First-principles data

## GaSe (space group I4/mmm)
DFT (LDA) results
mean atomic volume: 19.4 Å³/atom
experiment: GaSe (P63/mmc): volume = 24.13 Å³/atom (diffraction)

## Ru9Pt (space group P-6m2)
DFT-r2SCAN results
mean atomic volume: 13.7 Å³/atom

## MoMn3 (space group Cmcm)
DFT-PBEsol results
mean atomic volume: 11.9 Å³/atom

## Cs2NiF5 (space group P4/mmm)
DFT-r2SCAN results
computed energy band gap: 1.46 eV

## C12H18Cd2Cl4N6Te2 (space group P-1)
r²SCAN+D4 results
remark: doubtful
reciprocal of the direction-averaged inverse hole effective mass: 1.593 m₀

## C16H8N2 (space group P-1), at 1.5 GPa
HSE06+D3 results
computed energy band gap: 2.00 eV

## Sc2Ru6C (space group Fm-3m)
DFT-r2SCAN results
ΔEf: -0.22 eV/atom

## tetragonal CaTiO3, -1.5% uniaxial strain parallel to [110]
evGW0@r²SCAN results
computed energy band gap: 4.45 eV
experiment: unstrained CaTiO3 (Pnma): band gap = 3.4 eV (ceramic, approximate)

## Rb2CdGeSe4 (space group I-4), [100]–[001] shear strain: +3%
GW (G0W0@r²SCAN) results
computed energy band gap: 3.00 eV

## BaNbAs2 (space group P6_3/mmc)
vdW-DF2 results
mean atomic volume: 27.1 Å³/atom

## AgHf2N3 (space group P-3m1), fixed NaHf2N3 cell
DFT-r2SCAN results
conduction-band effective mass: 0.62 m₀

## Co6TiSi4 (space group P-6m2), at 8 GPa
TASK results
electronic density of states near the Fermi level (within about 0.4 eV): 0.620 states/eV per atom

## Cd2Hg3ZnS6 (space group Cm), at 4 GPa
PET-OMat-S (machine-learned potential) results
mean atomic volume: 23.9 Å³/atom

## Ge3Sc2Se3Te3 (space group R3m)
TM results
computed energy band gap: 0.00 eV

## Mn3Si (space group Fm-3m), (001) in-plane biaxial strain of +0.5%
DFT-PBEsol results
remark: doubtful
electronic density of states near the Fermi level (within about 0.2 eV): 0.976 states/eV per atom
average Fermi velocity: 1.792 10⁵ m/s
electron spin polarization in an energy window around EF: 74.57 %
largest single-site spin moment (m_max): 2.264 Bohr magnetons
elastic strain energy: 0.423 meV atom⁻¹
mean biaxial stress (tension positive): 1.474 GPa
experiment: unstrained Mn3Si (DO3, Fm-3m): ordered moment = 0.19 μB (for Mn, A,C site)

## Mg2HfBiO6 (space group R3)
DFT-r2SCAN results
remark: doubtful: the average over energy may be far from the value at the Fermi level itself, and can even change the other way
electronic density of states near the Fermi level (within about 0.2 eV): 0.484 states/eV per atom

## Nb2Se (space group P4/nmm)
rVV10 results
elastic tensor component C33: 72.32 GPa
elastic tensor component C44: 20.68 GPa
VRH Poisson's ratio: 0.274

## Co3Pd (space group Pmmn)
DFT-r2SCAN results
bulk modulus K: 206 GPa

## ordered Si0.5Sn0.5 (space group P-3m1)
DFT-HSE06 results
remark: doubtful
computed energy band gap: 0.90 eV

## Mg4Ag2Au4InPb (space group P2/m)
TM results
electronic density of states near the Fermi level (within about 0.4 eV): 0.287 states/eV per atom

## Ge2SnSiO8 (space group Imm2)
GW (G0W0@PBE) results
computed energy band gap: 3.97 eV

## LaFe2CoC (space group P4/mmm)
DFT-PBEsol results
elastic tensor component C13: 121.0 GPa
elastic tensor component C33: 292.6 GPa
elastic tensor component C44: 59.47 GPa
largest single-site spin moment (m_max): 0.775 Bohr magnetons
VRH Poisson's ratio: 0.328

## ordered Zr0.5Ti1.5Ge (space group Fmm2), +1.6% uniaxial strain parallel to [100]
DFT (LDA) results
electronic density of states near the Fermi level (within about 0.2 eV): 0.675 states/eV per atom

## Ca3Ga4Sn2 (space group C2/m)
PET-OMat-S (machine-learned potential) results
Hill shear modulus: 23.30 GPa
Hill Young's modulus EH: 58.74 GPa
VRH Poisson's ratio: 0.261
longitudinal acoustic velocity (polycrystalline average): 3.919 km/s
isotropic aggregate VS: 2.230 km/s
θD from elastic constants: 252.2 K

## K2ScInO4 (space group P-6m2), -1% biaxial strain in the (0001) plane
DFT-r2SCAN results
mean atomic volume: 13.9 Å³/atom

## Ru3Ir2NiAl2 (space group P4/mmm)
DFT-HSE06 results
remark: doubtful: it includes the strain energy of another functional's geometry
ΔEf: -0.34 eV/atom

## PtNi2Ge4 (space group R-3m), +2.4% biaxial strain in the (0001) plane, other dimensions held
DFT-HSE06 results
electronic density of states near the Fermi level (within about 0.2 eV): 0.272 states/eV per atom
elastic strain energy: 17.02 meV atom⁻¹
mean biaxial stress (tension positive): 7.042 GPa

## Mg3RuPd2Ge3 (space group P-62m)
DFT-PBEsol results
minimum optical phonon frequency ω_min at the Γ point (imaginary modes negative): 103.0 cm-1

## Ni2Cu (space group Immm)
EAM (force field) results
mean atomic volume: 11.2 Å³/atom

## SrRh2Se6 (space group P-31m)
r²SCAN-L results
mean atomic volume: 23.9 Å³/atom

## POI3 (space group Pmn2_1), +0.5% uniaxial strain parallel to [001]
DD-RSH-CAM results
remark: doubtful: the differences between the cells may be largely numerical noise or rounding
computed direct band gap: 4.552 eV

## ZrW2C3 (space group Immm)
DFT-r2SCAN results
density: 12.31 g/cm^3
average distance from each atom to its closest neighbor: 2.191 Å
a-axis length: 3.131 Å
cell parameter along the b axis: 4.477 Å
c-axis lattice parameter: 9.526 Å
average distance from the W site to its 6 nearest neighbors: 2.215 Å